* rock-salt MgS in Fm-3m: PBEsol atomic volume 17.4 Å³ per atom [measured: volume = 17.61 Å³/atom (diffraction)]
* SnSi$_{11}$ (tin silicide) in Cm: GFN1-xTB (tight binding) atomic volume 24.7 Å³ per atom
* Mn$_{2}$NiAuSb$_{2}$ (manganese nickel gold antimonide) in R3m, (0001) in-plane biaxial strain of -0.5%: PBE atomic volume 19.6 Å³ per atom
* K$_{3}$TaO$_{8}$ (potassium tantalum oxide) in I-42m: PBEsol atomic volume 15.0 Å³ per atom